Computed values

Within HSE06, PdGe2 (space group Cmce) (+4.5% uniaxial strain along [001]) is found to have a cell volume per atom of 18 Å³ per atom.

ordered LaSi$_{0.25}$Ge$_{0.75}$ (space group Cm) was studied in PBEsol, where its cell volume per atom equals 26 Å³ per atom.

nitrogen (space group C2/m) (at p = 2 GPa) was studied in rev-vdW-DF2, where its cell volume per atom equals 16 Å³ per atom.

Within PBEsol, Sc9In2GaN3 (space group P-3m1) is found to have a cell volume per atom of 17 Å³ per atom.

Within PBEsol, TaPtSi (space group Cmcm) is found to have a cell volume per atom of 15 Å³ per atom.

Within PBEsol, Ti$_4$ZrSiN$_2$ (space group P$\bar{6}$m2) is found to have a cell volume per atom of 13 Å³ per atom.

Within AM05, Nb6AlGa (space group Pm-3) is found to have a cell volume per atom of 17 Å³ per atom.

Within r²SCAN+rVV10, Mo3ReSe4Te4 (space group Pm) (+1% axial strain in the [010] direction) is found to have a cell volume per atom of 23 Å³ per atom.

Within PBEsol, CsCdP$_3$O$_6$ (space group R3) is found to have a cell volume per atom of 17 Å³ per atom.

Ba$_4$AsI$_5$ (space group Immm) was studied in r²SCAN, where its cell volume per atom equals 47 Å³ per atom.

CuAu-ordered copper aluminum disulfide was studied in MS0, where its cell volume per atom equals 18 Å³ per atom. In the lab, CuAlS2 (I-42d) shows a volume of 18.38 Å³/atom (diffraction).

Within PET-OMat-S (machine-learned potential), Sc$_4$PTe$_4$ (space group I4/m) is found to have a cell volume per atom of 27 Å³ per atom.

Within vdW-DF3-opt2, PbZn$_2$SeTe$_2$ (space group P3m1) (at p = 2 GPa) is found to have a cell volume per atom of 30 Å³ per atom.

Cs2KTiF6 (space group Fm-3m) was studied in PET-OMat-S (machine-learned potential), where its cell volume per atom equals 20 Å³ per atom. In experiments on it, the volume is 18.93 Å³/atom (diffraction).

Within rev-vdW-DF2, Hf$_3$PtS$_4$Te$_4$ (space group P2/m) is found to have a cell volume per atom of 26 Å³ per atom.

Within PBEsol, Fe$_{13}$Ge$_3$ (space group Pm$\bar{3}$m) (+1.5% uniaxial deformation along [111]) is found to have a cell volume per atom of 11 Å³ per atom.